Benchmark for Tb2Ti2O5S2 (I4/mmm)

Volume: calculated: GGA-PBE 15.13 Å³/atom; HSE06 hybrid DFT 14.76 Å³/atom; r2SCAN meta-GGA 14.89 Å³/atom; r2SCAN+rVV10 14.77 Å³/atom | lab: 14.89 Å³/atom (diffraction)